Formula; Space group; System; Theory; Remark; Average volume per atom [Å3/atom]; observed
Al4 Ti1; No. 87; -; DFT-PBEsol; -; 15.9; -
Al1 V1 W1; No. 156; -; TPSS; -; 14.6; -
Ni3AgCu2Al2; Pmmm; -; DFT-r2SCAN; -; 12.1; -
L10 CoPt; P4/mmm; -1.5% biaxial strain in the (001) plane; OFR2; -; 12.8; unstrained CoPt (P4/mmm): volume 13.34 Å³/atom (diffraction)
Ag1 I6 Na1; No. 2; -; AM05; doubtful: it relaxed to a cell whose proportions differ from the given one's by over 8%; 40.8; -
FeNiCu2; I-4m2; -; DFT-r2SCAN; -; 11.4; -
Nb5 Pb1; No. 65; biaxially strained by -1% in the (010) plane; MACE-MPA-0 (machine-learned potential); -; 18.9; -
C4H2N2Te4; P21/c; at 4.5 GPa; rVV10; -; 15.9; -
LaMnGe; Pmmn; spins up-up-down-down; DFT-PBEsol; -; 20.6; -
C4H20B4Cl2N2O6; No. 2; under an applied pressure of 1 GPa; rVV10; -; 8.8; -
Lu8O8H7F; R3m; at 10 GPa; DFT-r2SCAN; -; 11.0; -
As1 Co4 P3 S4; No. 8; -; DFT-r2SCAN; -; 13.7; -
In2 O5 Zn2; No. 164; -; rev-vdW-DF2; -; 12.1; -
NaAu5Zn; I-4m2; -; DFT-PBEsol; -; 18.2; -
PdNiCuSb; Pmmm; -; DFT-PBEsol; -; 14.2; -
Gd2S3-type Y2O3; -; under an applied pressure of 10 GPa; DFT-HSE06; -; 12.0; Y2O3 (Ia-3) at ambient pressure: volume 14.89 Å³/atom (diffraction)
Ga1 Re5; No. 65; -; MS-B86bl; -; 14.5; -
Hf1 Ir1 Pd1; No. 63; -; DFT-HSE06; -; 16.8; -
Y2NiPdAs2; Pmc21; -; DFT-PBEsol; -; 18.5; -
Br1 Cd1 Cl2 Rb1; No. 123; -1% uniaxial deformation along [001]; DFT-r2SCAN; -; 29.9; -
Bi1 In1 Sn1; No. 62; -; DFT-r2SCAN; -; 29.4; -
Ca1 In2 O6 Si1; No. 9; under an applied pressure of 6 GPa; DFT-PBEsol; -; 12.3; -
Br1 H1 Hf1 Se1; No. 160; -; vdW-DF2; -; 20.8; -
Ga1 Na1 O2; No. 194; -; MACE-MPA-0 (machine-learned potential); -; 12.7; Ga1 Na1 O2 (Pna21): volume 13.12 Å³/atom (diffraction)